r²SCANh predicts that BaAg2O2 (I41/amd) has a net moment of 0.00 μB per atom.
DFT-HSE06 predicts that Ag2InGaS4 (I-4) has a net moment of 0.00 μB per atom.
rev-vdW-DF2 gives HfTa2Te6 (C2/m) a net moment of 0.00 μB per atom.
In the lab, VBO3 (R-3c) shows a net moment of 0.362 μB/atom (from static magnetisation). DFT-HSE06 predicts that calcite-type VBO3 (R-3c) has a net moment of 0.40 μB per atom.
DFT-r2SCAN predicts that Ti6ON2 (P-31m, trigonal) has a net moment of 0.00 μB per atom.
r²SCAN+rVV10 gives Mn6AlGe (C2/m) a net moment of 0.39 μB per atom.
DFT-r2SCAN predicts that Ti12ON2 (P312, trigonal) has a net moment of 0.00 μB per atom.
HSEsol predicts that CdGa2SnP4 (I-42m, tetragonal) has a net moment of 0.00 μB per atom.
DFT-r2SCAN predicts that Ca2AuGa5 (Amm2, orthorhombic) has a net moment of 0.00 μB per atom.
r²SCAN+rVV10 predicts that Cs2LiTbCl6 (Fm-3m, cubic) (remark: 4f moments left out) has a net moment of 0.00 μB per atom.
DFT-r2SCAN predicts that Y4P3S (I4/mmm) has a net moment of 0.00 μB per atom.
DFT-r2SCAN predicts that Na2AgIn2 (R-3m, rhombohedral) has a net moment of 0.00 μB per atom.
DFT-HSE06 gives CuAlSnSe4 (I-4, tetragonal) a net moment of 0.00 μB per atom.
DFT-HSE06 gives Mg14HgCdO16 (P4/mmm) a net moment of 0.00 μB per atom.
DFT-r2SCAN predicts that OsSbS (P2_1/c, monoclinic) has a net moment of 0.00 μB per atom.
r²SCAN+rVV10 gives Y2Mg3In3 (Pmmm, orthorhombic) a net moment of 0.00 μB per atom.
DFT-r2SCAN gives Zr2VAl3 (P6_3/mmc, hexagonal) a net moment of 0.34 μB per atom.
DFT-r2SCAN predicts that BaSrCaSeO6 (F-43m, cubic) has a net moment of 0.00 μB per atom.
DFT-r2SCAN gives Sc2Hf3N5 (C2/m) a net moment of 0.00 μB per atom.
DFT-PBEsol gives rock-salt BaO (Fm-3m) a net moment of 0.00 μB per atom.
r²SCAN+rVV10 predicts that CuSbS3 (R-3, rhombohedral) has a net moment of 0.00 μB per atom.
vdW-DF-cx gives TaTe3 (Cmcm, orthorhombic) a net moment of 0.00 μB per atom.
DFT-r2SCAN gives Hf3Mn8Al (P3m1, trigonal) a net moment of 0.00 μB per atom.
DFT-r2SCAN predicts that Co6H (P-31m, trigonal) has a net moment of 1.49 μB per atom.